DFT results

Calculations on LaScIr4 (F-43m) with GGA-PBE yield a theoretical band gap of 0.00 eV. With GGA-PBEsol, we obtain for monoclinic Ge1 In2 O7 Si1 (Cm, monoclinic) (-1.5% biaxial strain in the (001) plane) a lattice constant a of 6.501 Å, a lattice constant b of 8.639 Å, a lattice constant c of 4.908 Å, a density of 5.432 g/cm³, a mean distance to the nearest neighbour of 1.761 Å and a shortest distance from In to its first shell of neighbours of 2.081 Å. Calculations on hexagonal Ga1 P5 Sr6 (P63/mcm, hexagonal) with PET-OMAD-S (machine-learned potential) yield an elastic constant C44 of 20.54 GPa, a Poisson's ratio (Hill average) of 0.240, a longitudinal speed of sound in a polycrystal of 4.455 km/s, a transverse speed of sound in a polycrystal of 2.604 km/s and an elastic Debye temperature of 273.8 K. Calculations on monoclinic Mo2 S8 Ti1 W1 (Pm, monoclinic) with PBE+D3(BJ) yield a volume of 17.7 Å³/atom. In the lab, Cu3Se2 (P-421m) shows a = 6.402, c = 4.276 Å (umangite, tetragonal) and a density of 6.604 g/cm³ (umangite, X-ray density). Calculations on umangite (Cu3Se2) with r²SCAN yield a lattice constant a of 6.331 Å, a lattice constant c of 4.323 Å, a density of 6.681 g/cm³, a mean distance to the nearest neighbour of 2.437 Å, a shortest distance from Cu to its first shell of neighbours of 2.416 Å and a longest distance from Cu to its first shell of neighbours of 2.638 Å. Measurements on SrNbO3 (Pnma) at ambient pressure find a volume of 13.07 Å³/atom (diffraction). With PET-OMat-S (machine-learned potential), we obtain for SrNbO3 (I4/mcm) (at 2.5 GPa) a volume of 13.3 Å³/atom. Calculations on Sm2FeAl (Pbcm) with GGA-PBE yield a volume of 22.7 Å³/atom. Calculations on trigonal Mo4 S5 Se3 (P3m1, trigonal) (-2.4% biaxial strain in the (0001) plane) with PET-OMat-S+D3(BJ) (machine-learned potential) yield an energy relative to the unstrained cell of 16.59 meV/atom and a mean in-plane stress, positive in tension of -6.254 GPa. With r²SCAN, we obtain for monoclinic Nb1 O8 Ti3 (P2/m, monoclinic) (remark: doubtful) a density of states within about 0.4 eV of the Fermi level of 0.314 states/eV per atom. With revTPSS, we obtain for tetragonal Co3 Mo1 Ru3 Ti1 (P-4m2, tetragonal) a density of states within about 0.2 eV of the Fermi level of 1.000 states/eV per atom. With WC, we obtain for AgOsCa2O6 (Fm-3m) an energy of formation of -1.58 eV/atom. With PET-OMat-S (machine-learned potential), we obtain for monoclinic Nb1 O5 V1 (Cm, monoclinic) (at 12 GPa) a volume of 12.6 Å³/atom.